## rhombohedral C9Si5Sn2 in No. 160
PET-OMat-S (machine-learned potential) results
cell volume per atom: 12 Å3/atom

## C4H4S2 in P21
HSE06+D3 results
cell volume per atom: 15 Å3/atom

## NbC in P63/mmc
OFR2 results
cell volume per atom: 11 Å3/atom
observed: NbC (Fm-3m): volume 11.16 Å³/atom (diffraction)

## tetragonal BaIrK2O4 in No. 119, (001) in-plane biaxial strain of -1%
MACE-MPA-0 (machine-learned potential) results
cell volume per atom: 18 Å3/atom

## rhombohedral I5LiNa4 in No. 166, (11-20) in-plane biaxial strain of -1%
r²SCAN results
cell volume per atom: 32 Å3/atom

## hexagonal Ir6TiV in No. 187
PBEsol results
cell volume per atom: 14 Å3/atom

## rhombohedral Hf7Mg2O16 in No. 148
r²SCAN results
cell volume per atom: 12 Å3/atom

## SrCu2SiSe4 in I222
MACE-MPA-0 (machine-learned potential) results
cell volume per atom: 24 Å3/atom

## BiInO3 in Pna21, +1.5% biaxial strain in the (100) plane
r²SCAN results
cell volume per atom: 14 Å3/atom
observed: unstrained BiInO3 (Pna21): volume 13.99 Å³/atom (diffraction)

## orthorhombic Hg5STe4 in No. 44, (010) in-plane biaxial strain of +3%
PET-OMAD-S (machine-learned potential) results
cell volume per atom: 34 Å3/atom

## orthorhombic CdHg2MgTe4 in No. 25
PBEsol results
cell volume per atom: 34 Å3/atom

## monoclinic Cu2O10P2U in No. 12, (010) in-plane biaxial strain of +3%
PBEsol results
cell volume per atom: 14 Å3/atom

## trigonal C4Cr2SiZr in No. 156
r²SCAN results
cell volume per atom: 12 Å3/atom

## rhombohedral Ag2AlSc4Tl in No. 166
PBEsol results
cell volume per atom: 20 Å3/atom

## monoclinic CoFe5Ni in No. 8, (100) in-plane biaxial strain of -3%
PBEsol results
cell volume per atom: 11 Å3/atom

## W2Co3PtNi2 in Pmm2, +0.75% uniaxial strain along [001]
PBEsol results
cell volume per atom: 12 Å3/atom

## triclinic C6H8N10O10 in No. 2
HSE06+D3 results
cell volume per atom: 10 Å3/atom
observed: volume 10.11 Å³/atom (173 K, diffraction)

## monoclinic BeMgS6Zn4 in No. 8
r²SCAN results
cell volume per atom: 19 Å3/atom

## tetragonal Cd4PbS3Se2 in No. 107
r²SCAN results
cell volume per atom: 23 Å3/atom

## orthorhombic CGe2Si7 in No. 44
GFN1-xTB (tight binding) results
cell volume per atom: 20 Å3/atom

## orthorhombic CrTiV2 in No. 71
HSE06 results
cell volume per atom: 13 Å3/atom

## orthorhombic Au8Nb3Ta in No. 71
r²SCAN results
cell volume per atom: 17 Å3/atom

## UCd2P2O10 in C2/m
PET-OMat-S (machine-learned potential) results
cell volume per atom: 15 Å3/atom

## rhombohedral Hf3S8Zr in No. 166
SevenNet-l3i5+D3(BJ) (machine-learned potential) results
cell volume per atom: 22 Å3/atom

## L10 FePd in P4/mmm, spins parallel
r²SCAN results
cell volume per atom: 14 Å3/atom

## cubic cesium lead trichloride in No. 221
PBEsol results
cell volume per atom: 36 Å3/atom
observed: volume 35.22 Å³/atom (diffraction)

## orthorhombic AgCo4Nb2W in No. 47, -1.5% uniaxial deformation along [100]
r²SCAN results
cell volume per atom: 13 Å3/atom

## cubic CoMn in No. 221, +4.5% uniaxial deformation along [001]
MACE-MPA-0 (machine-learned potential) results
cell volume per atom: 12 Å3/atom

## monoclinic Co2Ga3Mg2 in No. 12, (001) in-plane biaxial strain of +2%
r²SCAN results
cell volume per atom: 15 Å3/atom

## tetragonal AgKNa2O2 in No. 139
r²SCAN results
cell volume per atom: 17 Å3/atom

## tetragonal Al2Ga2N5Sc in No. 119, (001) in-plane biaxial strain of +0.5%
HSE06 results
cell volume per atom: 12 Å3/atom

## Si7C6Ge in R3m, at 2 GPa
r2SCAN+rVV10 results
cell volume per atom: 12 Å3/atom